Computed values

- Ca2TiSnO6 (calcium titanium tin oxide) (space group No. 25): MACE-MPA-0 (machine-learned potential) polycrystalline shear modulus in the Voigt-Reuss-Hill approximation 35.22 GPa, Young's modulus (Voigt–Reuss–Hill average) 94.75 GPa, polycrystalline Poisson's ratio ν (Hill average) 0.345, longitudinal wave speed c_L in a polycrystal 5.849 km/s, polycrystalline shear wave velocity 2.845 km/s, Debye temperature from elastic constants 403.9 K
- AgCu2Ge (silver copper germanide) (space group No. 6), -4.5% uniaxial strain along [010]: DFT (r2SCAN) longest Ge bond length in the first coordination shell 3.241 Å, mean transverse strain ε_trans 2.375 %
- cubic AlP, +2.4% uniaxial strain along [110]: DFT (r2SCAN) (remark: without LO-TO splitting) ω_max(Γ) 438 cm-1 [expt.: unstrained AlP (zincblende, F-43m): zone-centre TO phonon 54.5 meV]
- β-FeB (space group No. 62): revPBE density of states within about 0.2 eV of the Fermi energy 0.797 states/eV per atom, degree of spin polarisation around E_F -61.65 %, maximum site-projected spin moment 1.277 μB [expt.: ordered moment 1.1 μB (for Fe, 4 K, magnetisation)]
- PtAg intermetallic (space group No. 187): MACE-MPA-0 (machine-learned potential) volume 16.5 Å3/atom
- Ru2Co2Cu3Al7 intermetallic (space group No. 99): DFT-PBE theoretical density 6.401 g/cm^3, mean NN distance 2.540 Å, lattice parameter a 2.968 Å, unit cell dimension c 20.61 Å, first-shell ⟨d⟩ at the Co site 2.636 Å
- Pb2ZrHfO6 (lead zirconium hafnium oxide) (space group No. 123): SevenNet-0 (machine-learned potential) wavenumber of the lowest-lying optical phonon at the Brillouin zone centre (negative if imaginary) -127.9 cm-1
- Fe3Al intermetallic (space group No. 225): DFT-PBE wavenumber of the lowest-lying optical phonon at the Brillouin zone centre (negative if imaginary) 204.0 cm-1
- GaAl4As4Sb (space group No. 160): DFT-PBEsol (remark: without LO-TO splitting) ω_max(Γ) 369 cm-1
- Li2CdZnP2 (lithium cadmium zinc phosphide) (space group No. 160), +1% biaxial strain in the (0001) plane: PET-OMAD-S (machine-learned potential) volume 17.0 Å3/atom
- Sn (space group No. 129): DFT (LDA) (remark: doubtful: this method may have relaxed the cell to another structure than the given one) density of states within about 0.4 eV of the Fermi energy 0.524 states/eV per atom
- B2 CoAl (space group Pm-3m), +0.5% biaxial strain in the (001) plane: EAM (force field) strain energy 0.102 meV atom⁻¹, ⟨σ_∥⟩ (tension positive) 0.259 GPa